DFT results

crystal  symmetry  case  theory  average volume per atom [Å^3/atom]  expt.
Sr4Zn  I4/mmm  -  r²SCAN  44.7  -
Y3Au2Ga  P4/mmm  +0.75% uniaxial strain along [100]  r²SCAN  23.0  -
LaNaOSe  P4/nmm, tetragonal  -  GGA-PBEsol  20.7  -
RhAg4  I4/m  -2.4% uniaxial strain along [001]  HSE  16.7  -
TiCl4  I-42m  -  rVV10  28.5  TiCl4 (P21/c): volume 29.62 Å³/atom (150 K, diffraction)
HfTi₂Zn  P4/mmm, tetragonal  -  r²SCAN  17.3  -
zincblende SrO  F4̄3m, cubic  -  AFQMC  21.7  SrO (Fm-3m): volume 17.18 Å³/atom (diffraction)
HfSeTe  P3m1, trigonal  (0001) plane strained biaxially by +1%  SCAN+rVV10  28.2  -
ZrInSi2  P4/mmm  -  r²SCAN-L  18.5  -
Zn2GeO4  I-42m  -  SevenNet-0+D3(BJ) (machine-learned potential)  13.4  Zn2GeO4 (R-3): volume 13.41 Å³/atom (diffraction)
NbN  R3m  -  optB88-vdW  10.9  NbN (Fm-3m): volume 10.47 Å³/atom (diffraction)
Mg₃Hg₂Te₅  R3m, rhombohedral  -  GGA-PBEsol  33.8  -
HfZr₂TiN₄  Pmm2, orthorhombic  -  r²SCAN  11.4  -
Te  Pm3̄m, cubic  under an applied pressure of 3 GPa  r²SCAN  30.9  Te (P3221) at ambient pressure: volume 33.77 Å³/atom (diffraction)
AgScSe₂  R3̄m, rhombohedral  -  r²SCAN  26.4  -
V₃Re₅  P4/mmm, tetragonal  -  HSE  13.9  -